Computed values

1. SnHfSi2O8 [Cmmm]: HSE06 calculated largest energy gap near the Fermi level 4.657 eV, calculated ε(lowest unoccupied) − ε(highest occupied) 4.657 eV
2. Ga2S2Te [I4_1md], In at the Ga position (In_Ga), 1 in 12: DSH calculated largest energy gap near the Fermi level 3.465 eV, calculated ε(lowest unoccupied) − ε(highest occupied) 3.465 eV
3. Ga2MgTe4 [I-4], Bi at the Mg position (Bi_Mg), 1 in 5: optB88-vdW calculated largest energy gap near the Fermi level 1.153 eV, calculated ε(lowest unoccupied) − ε(highest occupied) 0.000 eV
4. Li2CrO4 (dilithium chromate) [R-3], N at the O position (N_O) (site 3 of 4), 1 in 24: RS-DDH calculated largest energy gap near the Fermi level 3.824 eV, calculated ε(lowest unoccupied) − ε(highest occupied) 3.824 eV, total magnetic moment per cell 1 μB, largest on-site spin moment 0.618 μB
5. In2GaAlP4 [Amm2]: HSE06 calculated largest energy gap near the Fermi level 1.933 eV, calculated ε(lowest unoccupied) − ε(highest occupied) 1.933 eV; vs experimental value: Al0.25Ga0.25In0.5P (alloy, F-43m): band gap = 2.25 eV (disordered alloy, at direct-indirect crossover composition)
6. Sn2Ge3Si7 [Pm]: HSE06 calculated largest energy gap near the Fermi level 0.923 eV, calculated ε(lowest unoccupied) − ε(highest occupied) 0.923 eV
7. wurtzite GaP [P63mc]: HSE06 calculated largest energy gap near the Fermi level 2.279 eV, calculated ε(lowest unoccupied) − ε(highest occupied) 2.279 eV; vs experimental value: GaP (P63mc): band gap = 2.19 eV (nanostructure, film, 10 K, photoluminescence excitation)
8. InGeO3 [P-31m], Sb at the Ge position (Sb_Ge), 1 in 6: mBJ calculated largest energy gap near the Fermi level 2.534 eV, calculated ε(lowest unoccupied) − ε(highest occupied) 0.000 eV
9. SnZnMgO4 [Imma], neutral O-site vacancy (V_O) (next to 1 Mg, 2 Sn and 1 Zn), 28-atom cell: LDA calculated largest energy gap near the Fermi level 1.154 eV, calculated ε(lowest unoccupied) − ε(highest occupied) 1.154 eV
10. ordered In0.2Ga0.8As [Cm]: HSE03 calculated largest energy gap near the Fermi level 0.669 eV, calculated ε(lowest unoccupied) − ε(highest occupied) 0.669 eV; vs experimental value: In0.2Ga0.8As (alloy, F-43m): band gap = 1.13 eV (film, 300 K, direct, epitaxial single crystal on (100) GaAs, n = 1e17 to 1e18 cm-3, electroreflectance)
11. Ga2HgPo4 [I-4], Pb at the Ga position (Pb_Ga) (site 1 of 2), 1 in 10: HSE06 calculated largest energy gap near the Fermi level 0.488 eV, calculated ε(lowest unoccupied) − ε(highest occupied) 0.000 eV
12. Al3P2As [P2_1], Si at the P position (Si_P) (site 2 of 2), 1 in 16: PBEsol calculated largest energy gap near the Fermi level 1.452 eV, calculated ε(lowest unoccupied) − ε(highest occupied) 0.000 eV
13. CdHg2ZnTe4 [P-4m2], neutral Hg-on-Zn antisite, 32-atom cell: GW (G0W0 from r2SCAN) calculated largest energy gap near the Fermi level 0.543 eV, calculated ε(lowest unoccupied) − ε(highest occupied) 0.543 eV
14. GaSc5N6 [C2/m]: mBEEF calculated largest energy gap near the Fermi level 1.014 eV, calculated ε(lowest unoccupied) − ε(highest occupied) 1.014 eV
15. Sn4Cu3CaO12 [Im-3]: PBEsol calculated largest energy gap near the Fermi level 0.744 eV, calculated ε(lowest unoccupied) − ε(highest occupied) 0.744 eV
16. Y2Si2O7 [P21/m], W substituting for Y, 1 in 8: rMS-RPBEl (remark: doubtful) calculated largest energy gap near the Fermi level 3.112 eV
17. K3BP2 [C2/c]: MS1 calculated largest energy gap near the Fermi level 2.233 eV, calculated ε(lowest unoccupied) − ε(highest occupied) 2.233 eV
18. Zn3SSe2 [I-4m2]: HSE06 calculated largest energy gap near the Fermi level 2.641 eV, calculated ε(lowest unoccupied) − ε(highest occupied) 2.641 eV
19. Zn3Cd4S4Se3 [R3m], neutral Zn self-interstitial (Zn_i), 42-atom cell: revTPSS calculated largest energy gap near the Fermi level 0.358 eV, calculated ε(lowest unoccupied) − ε(highest occupied) 0.322 eV
20. Cu3V2O8 (copper(II) orthovanadate) [P2_1/c], F at the O position (F_O) (site 1 of 4), 1 in 16: HSEsol (remark: not the ground state; doubtful) calculated largest energy gap near the Fermi level 1.277 eV; vs experimental value: undoped Cu3V2O8 (phase not stated): band gap = 2.0 eV (indirect)
21. Al4PAs2Sb [Amm2], neutral Al-on-As antisite, 32-atom cell: HSE06 calculated largest energy gap near the Fermi level 0.251 eV, calculated ε(lowest unoccupied) − ε(highest occupied) 0.251 eV
22. InTlK2O4 [P2/m], neutral antisite In on the Tl sublattice (In_Tl), 32-atom cell: HSE06 calculated largest energy gap near the Fermi level 2.703 eV, calculated ε(lowest unoccupied) − ε(highest occupied) 2.703 eV
23. Mg3CdZn2O6 [P-4m2], Y substituting for Mg (site 2 of 2), 1 in 12: r2SCAN calculated largest energy gap near the Fermi level 1.366 eV, calculated ε(lowest unoccupied) − ε(highest occupied) 0.000 eV
24. BaSnO3 [Imma], Na substituting for Ba, 1 in 6: optB88-vdW calculated largest energy gap near the Fermi level 0.924 eV, calculated ε(lowest unoccupied) − ε(highest occupied) 0.000 eV; vs experimental value: undoped BaSnO3 (cubic perovskite, Pm-3m): band gap = 2.95 eV (single crystal, optical transmission)
25. ordered AlP0.25As0.75 [I-42m]: vdW-DF3-opt2 calculated largest energy gap near the Fermi level 1.356 eV, calculated ε(lowest unoccupied) − ε(highest occupied) 1.356 eV
26. MgCsH3 [R-3m], Na at the Mg position (Na_Mg) (site 1 of 2), 16.7% Na: PBEsol calculated largest energy gap near the Fermi level 2.504 eV, calculated ε(lowest unoccupied) − ε(highest occupied) 0.000 eV
27. Sr2BaS3 [P-3m1], neutral antisite Ba on the Sr sublattice (Ba_Sr), 24-atom cell: SCAN+rVV10 calculated largest energy gap near the Fermi level 2.604 eV, calculated ε(lowest unoccupied) − ε(highest occupied) 2.604 eV
28. 2H-molybdenum(IV) selenide: optB88-vdW calculated largest energy gap near the Fermi level 0.864 eV, calculated ε(lowest unoccupied) − ε(highest occupied) 0.864 eV; vs experimental value: band gap = 1.1 eV (n-type)
29. ordered PbS0.625Se0.375 [Pm], As at the S position (As_S) (site 2 of 5), 1 in 10: r2SCAN calculated largest energy gap near the Fermi level 0.380 eV, calculated ε(lowest unoccupied) − ε(highest occupied) 0.000 eV
30. InTe (indium(II) telluride), 2D sheet: LDA calculated largest energy gap near the Fermi level 1.205 eV, calculated ε(lowest unoccupied) − ε(highest occupied) 1.205 eV
31. Zn2SSe [Pmc21]: HSE06 calculated largest energy gap near the Fermi level 2.670 eV, calculated ε(lowest unoccupied) − ε(highest occupied) 2.670 eV
32. montebrasite (LiHAlPO5), Sn at the P position (Sn_P), 1 in 4: DD-RSH-CAM (remark: doubtful) calculated largest energy gap near the Fermi level 6.564 eV